When Pt5CuGa2 (I4/mmm) is calculated with r²SCAN, the formation energy from the elements is -0.5 eV/atom. We ran r²SCAN on Zr2Mo3B14 (#187) and found that its formation energy from the elements is -0.5 eV/atom. When LiCuFeF6 (#102) is calculated with r²SCAN, the formation energy from the elements is -2.5 eV/atom. We ran r²SCAN on Ra2LaBiO6 (#146) and found that its formation energy from the elements is -2.4 eV/atom. When SrAl2S4 (#82) is calculated with HSE, the formation energy from the elements is -1.6 eV/atom. When AuRhTeBr2 (P21/m) is calculated with r2SCAN+rVV10, the formation energy from the elements is -0.4 eV/atom. We ran r²SCAN on α-CsSO2F (Pnma) and found that its formation energy from the elements is -1.9 eV/atom. When NpB2 (#191) is calculated with r²SCAN, the formation energy from the elements is -0.6 eV/atom. We ran r²SCAN on LaAlGe (#187) and found that its formation energy from the elements is -0.8 eV/atom. Measurements on HgTe (F-43m) find a formation enthalpy of -7.6 kcal/mol (298 K). When HgTe (#223) is calculated with r2SCAN+rVV10, the formation energy from the elements is 0.0 eV/atom. We ran r²SCAN on Ba3Cr3N8 (#35) and found that its formation energy from the elements is -0.7 eV/atom. We ran r²SCAN on Li3Hg (#217) and found that its formation energy from the elements is -0.2 eV/atom. Experiment gives La2S3 (Pnma) a formation enthalpy of -1184.1 kJ/mol (rhomb, 298 K). We ran GGA-PBE on La2S3 (#62) and found that its formation energy from the elements is -2.2 eV/atom. In experiments on CuSe2 (Pnnm), the formation enthalpy is -43.1 kJ/mol (at 298 K, by calorimetry). When pyrite-type CuSe2 is calculated with r²SCAN, the formation energy from the elements is -0.1 eV/atom. In the lab, LaTe (Fm-3m) shows a formation enthalpy of -279.2 kJ/mol (298 K, Knudsen effusion mass spectrometry). When LaTe (#194) is calculated with GGA-PBE, the formation energy from the elements is -1.6 eV/atom. We ran GGA-PBE on CoAsO4 (P21/c) and found that its formation energy from the elements is -1.0 eV/atom. When Na3Sr2Bi5Ni2O18 (Cm) is calculated with r2SCAN+U, the formation energy from the elements is -1.5 eV/atom. When Na2LiCuS2 (P4/nmm) is calculated with r²SCAN, the formation energy from the elements is -1.1 eV/atom. We ran HSE on K3AgO (Pm-3m) and found that its formation energy from the elements is -0.5 eV/atom. We ran r²SCAN on Rb2SbCl6 (#123) and found that its formation energy from the elements is -1.6 eV/atom. When TiRhP (#216) is calculated with r²SCAN, the formation energy from the elements is -1.1 eV/atom. When NiV2Br6 (#162) is calculated with r²SCAN, the formation energy from the elements is -1.1 eV/atom. In the lab, Se (amorphous) shows a formation enthalpy of 1.2 kcal/mol (298 K, glassy). When Se (#221) is calculated with r2SCAN+D3, the formation energy from the elements is 0.2 eV/atom. We ran r²SCAN on Ba2ThO4 (#14) (NSP calculation) and found that its formation energy from the elements is -3.4 eV/atom.